Computed values

Compound  Space group  Functional  Result  experiment
tetragonal PtPdRhMo  #99  r2SCAN  unscreened intraband plasma energy 7.11 eV; minimum unscreened plasma energy over polarizations 4.75 eV; quasi-static Q_LSPR (−ε1/ε2) at 633 nm 0.34; αs (opaque sample) 27 %; visible light transmittance of a 10 nm film 11 %; width of the hyperbolic region 0.00 eV  -
hexagonal PdScGe  #189  r2SCAN  unscreened intraband plasma energy 3.71 eV; minimum unscreened plasma energy over polarizations 3.08 eV; lowest plasmon excitation energy 16.03 eV; αs (opaque sample) 50 %; visible light transmittance of a 10 nm film 30 %; width of the hyperbolic region 0.00 eV  -
BaCaRhIn2  P4/mmm  r2SCAN  unscreened intraband plasma energy 2.79 eV; lowest plasmon excitation energy 10.58 eV; αs (opaque sample) 53 %; visible light transmittance of a 10 nm film 28 %; width of the hyperbolic region 0.00 eV; ⟨ε2^inter⟩ (800–2500 nm) 16  -
tetragonal Bi6LaCa  #123  r2SCAN+rVV10  unscreened intraband plasma energy 6.16 eV; lowest plasmon excitation energy 13.42 eV; quasi-static Q_LSPR (−ε1/ε2) at 633 nm 0.82; αs (opaque sample) 28 %; visible light transmittance of a 10 nm film 20 %; width of the hyperbolic region 0.00 eV  -
tetragonal ordered Zr0.5Ti0.5Bi2  #97  r2SCAN+rVV10  unscreened intraband plasma energy 2.10 eV; minimum unscreened plasma energy over polarizations 1.78 eV; lowest plasmon excitation energy 16.69 eV; αs (opaque sample) 41 %; visible light transmittance of a 10 nm film 14 %; width of the hyperbolic region 0.00 eV  -
orthorhombic Ga3CuZr4  #25  r2SCAN  unscreened intraband plasma energy 3.54 eV; minimum unscreened plasma energy over polarizations 2.66 eV; lowest plasmon excitation energy 15.63 eV; quasi-static Q_LSPR (−ε1/ε2) at 633 nm 0.04; αs (opaque sample) 48 %; visible light transmittance of a 10 nm film 40 %  -
tetragonal Al3ZnCa  #107  r2SCAN  unscreened intraband plasma energy 4.77 eV; minimum unscreened plasma energy over polarizations 2.51 eV; lowest plasmon excitation energy 13.35 eV; αs (opaque sample) 40 %; visible light transmittance of a 10 nm film 14 %; width of the hyperbolic region 0.14 eV  -
hexagonal Zr2GeN  #194  r2SCAN  unscreened intraband plasma energy 5.74 eV; minimum unscreened plasma energy over polarizations 3.90 eV; lowest plasmon excitation energy 9.18 eV; αs (opaque sample) 38 %; visible light transmittance of a 10 nm film 24 %; width of the hyperbolic region 0.00 eV  -
orthorhombic PdCoNiS4  #74  r2SCAN  unscreened intraband plasma energy 3.16 eV; lowest plasmon excitation energy 5.13 eV; αs (opaque sample) 48 %; visible light transmittance of a 10 nm film 27 %; width of the hyperbolic region 0.00 eV; ⟨ε2^inter⟩ (800–2500 nm) 26  -
hexagonal TaS2  #194  r2SCAN+rVV10  unscreened intraband plasma energy 2.14 eV; minimum unscreened plasma energy over polarizations 0.85 eV; lowest plasmon excitation energy 0.82 eV; interband threshold energy Eib 1.57 eV; width of the transparency window above the plasmon 0.76 eV; αs (opaque sample) 73 %  plasma energy 2.98 eV (roughly, in the basal plane, from the integrated optical conductivity, on a single crystal)
tetragonal ZnAuCu  #107  r2SCAN  unscreened intraband plasma energy 9.03 eV; quasi-static Q_LSPR (−ε1/ε2) at 633 nm 3.0; αs (opaque sample) 19 %; visible light transmittance of a 10 nm film 48 %; width of the hyperbolic region 0.00 eV; ⟨ε2^inter⟩ (800–2500 nm) 14  -
YScAl2  P4/mmm  r2SCAN  unscreened intraband plasma energy 3.69 eV; lowest plasmon excitation energy 14.04 eV; quasi-static Q_LSPR (−ε1/ε2) at 633 nm 0.07; αs (opaque sample) 42 %; visible light transmittance of a 10 nm film 17 %; width of the hyperbolic region 0.00 eV  -
orthorhombic AlIn5Zr6  #71  r2SCAN  unscreened intraband plasma energy 4.35 eV; minimum unscreened plasma energy over polarizations 3.45 eV; lowest plasmon excitation energy 14.83 eV; αs (opaque sample) 47 %; visible light transmittance of a 10 nm film 29 %; width of the hyperbolic region 0.00 eV  -
cubic Ir2MnTi  #225  r2SCAN  unscreened intraband plasma energy 2.59 eV; lowest plasmon excitation energy 20.80 eV; αs (opaque sample) 43 %; visible light transmittance of a 10 nm film 12 %; ⟨ε2^inter⟩ (800–2500 nm) 38  -
SrPd4In6  P-6m2  r2SCAN  unscreened intraband plasma energy 5.19 eV; minimum unscreened plasma energy over polarizations 4.21 eV; lowest plasmon excitation energy 11.10 eV; quasi-static Q_LSPR (−ε1/ε2) at 633 nm 1.0; αs (opaque sample) 28 %; visible light transmittance of a 10 nm film 32 %  -
MgZr2  Cmcm  r2SCAN  unscreened intraband plasma energy 2.65 eV; minimum unscreened plasma energy over polarizations 1.84 eV; lowest plasmon excitation energy 14.03 eV; quasi-static Q_LSPR (−ε1/ε2) at 633 nm 0.17; αs (opaque sample) 38 %; visible light transmittance of a 10 nm film 22 %  -
rhombohedral Ga2Pt7Sr3  #166  r2SCAN  unscreened intraband plasma energy 3.31 eV; minimum unscreened plasma energy over polarizations 2.81 eV; lowest plasmon excitation energy 12.02 eV; quasi-static Q_LSPR (−ε1/ε2) at 633 nm 0.23; αs (opaque sample) 38 %; visible light transmittance of a 10 nm film 24 %  -
hexagonal Sn3PtPd2Y3  #189  r2SCAN  unscreened intraband plasma energy 2.77 eV; minimum unscreened plasma energy over polarizations 2.22 eV; lowest plasmon excitation energy 14.12 eV; αs (opaque sample) 48 %; visible light transmittance of a 10 nm film 28 %; width of the hyperbolic region 0.00 eV  -
tetragonal PdNiLa2C  #123  r2SCAN  unscreened intraband plasma energy 3.81 eV; minimum unscreened plasma energy over polarizations 3.25 eV; lowest plasmon excitation energy 7.59 eV; αs (opaque sample) 49 %; visible light transmittance of a 10 nm film 26 %; width of the hyperbolic region 0.00 eV  -
tetragonal RhZrHf2  #123  r2SCAN  unscreened intraband plasma energy 4.36 eV; minimum unscreened plasma energy over polarizations 4.09 eV; lowest plasmon excitation energy 16.77 eV; quasi-static Q_LSPR (−ε1/ε2) at 633 nm 0.29; αs (opaque sample) 38 %; visible light transmittance of a 10 nm film 22 %  -
tetragonal Cu4CsSe3  #123  r2SCAN  unscreened intraband plasma energy 2.11 eV; minimum unscreened plasma energy over polarizations 0.88 eV; lowest plasmon excitation energy 0.99 eV; width of the transparency window above the plasmon 0.40 eV; αs (opaque sample) 75 %; visible light transmittance of a 10 nm film 72 %  -
tetragonal Ti8Si  #139  r2SCAN  unscreened intraband plasma energy 2.89 eV; minimum unscreened plasma energy over polarizations 2.83 eV; lowest plasmon excitation energy 17.52 eV; quasi-static Q_LSPR (−ε1/ε2) at 633 nm 0.12; αs (opaque sample) 39 %; visible light transmittance of a 10 nm film 24 %  -
tetragonal Rh2PuSi2  #139  r2SCAN  unscreened intraband plasma energy 1.84 eV; lowest plasmon excitation energy 17.33 eV; quasi-static Q_LSPR (−ε1/ε2) at 633 nm 0.18; αs (opaque sample) 44 %; visible light transmittance of a 10 nm film 28 %; width of the hyperbolic region 0.00 eV  -
DyNi2B2  C2/c  r2SCAN  unscreened intraband plasma energy 3.48 eV; minimum unscreened plasma energy over polarizations 2.67 eV; lowest plasmon excitation energy 16.89 eV; quasi-static Q_LSPR (−ε1/ε2) at 633 nm 0.03; αs (opaque sample) 44 %; visible light transmittance of a 10 nm film 29 %  -
triclinic Zn3NiMg  #1  r2SCAN  unscreened intraband plasma energy 4.78 eV; minimum unscreened plasma energy over polarizations 4.03 eV; lowest plasmon excitation energy 12.90 eV; quasi-static Q_LSPR (−ε1/ε2) at 633 nm 0.15; αs (opaque sample) 34 %; visible light transmittance of a 10 nm film 17 %  -
orthorhombic InAg2La2  #65  r2SCAN  unscreened intraband plasma energy 3.52 eV; minimum unscreened plasma energy over polarizations 3.08 eV; lowest plasmon excitation energy 10.69 eV; quasi-static Q_LSPR (−ε1/ε2) at 633 nm 0.28; αs (opaque sample) 39 %; visible light transmittance of a 10 nm film 29 %  -
NiRhCu6  P4/mmm  r2SCAN  unscreened intraband plasma energy 5.14 eV; quasi-static Q_LSPR (−ε1/ε2) at 633 nm 0.36; αs (opaque sample) 33 %; visible light transmittance of a 10 nm film 24 %; width of the hyperbolic region 0.00 eV; ⟨ε2^inter⟩ (800–2500 nm) 38  -
rhombohedral Au4Mg3  #148  r2SCAN  unscreened intraband plasma energy 6.53 eV; minimum unscreened plasma energy over polarizations 6.46 eV; quasi-static Q_LSPR (−ε1/ε2) at 633 nm 1.6; αs (opaque sample) 17 %; visible light transmittance of a 10 nm film 25 %; width of the hyperbolic region 0.00 eV  -
cubic Sc3BSb  #221  r2SCAN  unscreened intraband plasma energy 3.01 eV; lowest plasmon excitation energy 15.38 eV; interband threshold energy Eib 0.37 eV; αs (opaque sample) 53 %; visible light transmittance of a 10 nm film 33 %; ⟨ε2^inter⟩ (800–2500 nm) 17  -
Pd2Pt7GaSb2  Cmmm  r2SCAN  unscreened intraband plasma energy 3.59 eV; minimum unscreened plasma energy over polarizations 2.46 eV; lowest plasmon excitation energy 19.65 eV; quasi-static Q_LSPR (−ε1/ε2) at 633 nm 0.09; αs (opaque sample) 38 %; visible light transmittance of a 10 nm film 14 %  -
rhombohedral Au2Pd7Y3  #166  r2SCAN  unscreened intraband plasma energy 2.92 eV; minimum unscreened plasma energy over polarizations 2.71 eV; lowest plasmon excitation energy 8.33 eV; quasi-static Q_LSPR (−ε1/ε2) at 633 nm 0.22; αs (opaque sample) 38 %; visible light transmittance of a 10 nm film 24 %  -
tetragonal Cu2O2F  #139  r2SCAN  unscreened intraband plasma energy 1.90 eV; lowest plasmon excitation energy 0.55 eV; width of the transparency window above the plasmon 0.09 eV; quasi-static Q_LSPR (−ε1/ε2) at 633 nm 0.54; αs (opaque sample) 49 %; visible light transmittance of a 10 nm film 61 %  -